DFT results

pyrochlore Lu2V2O7 in Fd-3m, at 12 GPa / DFT-PBEsol / volume: 10.3 Å³/atom
SrHfF6 in R-3m, No. 166 / mTASK / mean electron mass: 4.19 m_e
CaLuSe2 in R-3m, No. 166 / DFT-PBEsol / elastic Debye temperature: 295.4 K
LiBeAs in P63/mmc / DFT-PBEsol / volume: 12.8 Å³/atom; vs lab value: LiBeAs (P4/nmm): volume 14.57 Å³/atom (diffraction)
Ga6N2P3As in P3m1, No. 156 / r2SCAN-L / volume: 17.6 Å³/atom
Mg2Zn3S4Se in R3m, No. 160 / DFT-PBEsol / volume: 21.1 Å³/atom
CsK2YNb2O8 in P-3m1, No. 164 / DD-r2SCANH / calculated band gap: 7.75 eV
VRh3 in Pm-3m, -1.2% uniaxial strain along [001] / HISS / lowest optical phonon at the zone centre (negative if imaginary): 136.7 cm⁻¹
Cd3Zn3S2Se4 in P3m1 / M06-SX / calculated band gap: 1.88 eV
MgLaLuSiO6 in R3, No. 146 / r2SCAN+D3(BJ)-ATM / mean electronic relative permittivity: 4.062 / long-wavelength refractive index (mean over directions): 2.016 / birefringence (extraordinary less ordinary index): -0.029
ZnC2N2S2 in C2/m, No. 12 / rVV10 / bulk modulus: 24 GPa
Cu2Au2Ag in C2/c, No. 15, under biaxial strain of +1.5% in the (001) plane, other dimensions fixed / DFT (r2SCAN) (remark: without LO-TO splitting) / top optical phonon: 193 cm-1
Sr2SnPbO6 in Cm, No. 8 / DFT (r2SCAN) / volume: 15.7 Å³/atom
Na6Ga2As3P in Cm, No. 8 / PET-OMat-S (machine-learned potential) / volume: 24.9 Å³/atom
GaAl2In2BAs6 in Cm, No. 8 / GW (G0W0@HSE06) / calculated band gap: 1.10 eV
Ta3In in P6_3/mmc, No. 194 / HSE03 / volume: 18.9 Å³/atom
Ga5NP4 in I-4, No. 82 / GFN1-xTB (tight binding) / volume: 20.4 Å³/atom
aluminum nitride / TPSSh / calculated smallest direct gap: 5.070 eV; vs lab value: band gap 6.2 eV (adamantine, 300 K)
CsRbNaAlH6 in F-43m / DFT (LDA) (remark: doubtful: it includes the strain energy of another functional's geometry) / energy of mixing from Rb2NaAlH6 and Cs2NaAlH6 in the Fm-3m structure: 3.660 meV/atom
Sc2InAlN4 in Cmmm / hybrid DFT (HSE06) / calculated band gap: 2.07 eV
Hf4AuSnN2 in P-6m2 / HISS / calculated band gap: 0.00 eV
Pb2O3 in P21/c, at 12 GPa / hybrid DFT (HSE06) / calculated band gap: 1.94 eV
LiBeZrAu in F-43m / DFT-PBEsol / bulk modulus: 120 GPa
Ga5AlN4Sb2 in P3m1 / PET-MAD-S 1.6 (machine-learned potential) (remark: without LO-TO splitting) / top optical phonon: 667 cm-1
Pt2PdZn4 in I4/mmm, No. 139 / DFT (r2SCAN) / density of states within about 0.2 eV of the Fermi level: 0.230 states/eV per atom
γ-silicon nitride / HISS / calculated smallest direct gap: 5.579 eV; vs lab value: band gap 4.85 eV (powder, soft X-ray emission and absorption)
BaVN3 in Cmcm / BLYP / volume: 16.8 Å³/atom
RbNaZnSe2 in I-4m2, No. 119 / DFT-PBEsol / static permittivity: 15.9
Cu2Zn3 in R-3m, No. 166 / DFT-PBEsol / lowest optical phonon at the zone centre (negative if imaginary): 105.4 cm⁻¹
Cu2HgSiS4 in I-42m, No. 121 / hybrid DFT (HSE06) / volume: 19.5 Å³/atom
PdAgZn2 in Fm-3m, No. 225 / DFT (r2SCAN) / volume: 14.7 Å³/atom
Co2AlSi in Fm-3m, No. 225, (110)-plane biaxial strain: +0.8% / HISS / volume: 10.8 Å³/atom